Computed values

[r²SCAN+SOC] Ga₇PSb₆ in I-4m2, tetragonal: computed min. direct gap = 0.206 eV
[DFT-PBEsol] YCoAl2 in Cmcm: formation energy per atom = -0.55 eV atom⁻¹
[SevenNet-0 (machine-learned potential)] inverse Heusler Ti₂CoGe (remark: without LO-TO splitting): ω_max(Γ) = 215 cm⁻¹
[DFT-PBEsol] SrSe₂ in C2/m, monoclinic: lowest zone-centre optic mode frequency (negative when imaginary) = 52.06 cm⁻¹
[MACE-MPA-0 (machine-learned potential)] MoZrCrRu in P4mm, tetragonal (remark: without LO-TO splitting): ω_max(Γ) = 197 cm⁻¹
[MACE-MPA-0 (machine-learned potential)] TiSiO₄ in I-4m2, tetragonal: elastic modulus C44 = 101.4 GPa, Voigt-Reuss-Hill Poisson ratio ν_VRH = 0.314, isotropic aggregate V_P = 9.302 km/s, v_t (polycrystal) = 4.842 km/s, Debye temperature derived from elastic moduli = 740.6 K
[PET-OMAD-S (machine-learned potential)] ordered ZnSe₀.₂₅Te₀.₇₅ in R3m, rhombohedral: atomic volume = 26.6 Å³/atom
[hybrid DFT (HSE06)] FrGaTe₂ in P6₃/mmc, hexagonal: computed min. direct gap = 0.693 eV
[r²SCAN+SOC] Sr₂PdAgN in P4/mmm, tetragonal: atomic volume = 22.5 Å³/atom
[DFT-PBEsol] ordered Mg₀.₅Cd₀.₅GeAs₂ in I-4, tetragonal, at 1 GPa (remark: without LO-TO splitting): ω_max(Γ) = 298 cm⁻¹
[DFT (LDA)] TiPd2 in I4/mmm, +1% uniaxial strain along [100]: atomic volume = 14.4 Å³/atom
[rVV10] AgAsCO in P2₁/m, monoclinic: electron effective mass m* = 0.62 m0
[DFT-PBEsol] MgZn₅S₃Te₃ in P3m1, trigonal: Hill shear modulus = 23.34 GPa, E_Hill = 61.48 GPa, elastic modulus C11 = 87.76 GPa, elastic modulus C12 = 40.14 GPa, elastic modulus C13 = 33.82 GPa, elastic modulus C33 = 114.8 GPa
[r²SCAN+D3(BJ)] Ca₂AsPS₆ in R3, rhombohedral, -0.5% biaxial strain in the (0001) plane: strain energy = 0.349 meV atom⁻¹, average in-plane stress (tensile positive) = -0.466 GPa
[hybrid DFT (HSE06)] NaCu₂ in Fd-3m, cubic: formation energy per atom = 0.10 eV atom⁻¹
[mBEEF] beta-cristobalite SiO₂ in I-42d, tetragonal, -1% uniaxial strain along [110]: atomic volume = 15.1 Å³/atom [experiment: unstrained SiO2 (P3221): volume = 12.55 Å³/atom (diffraction)]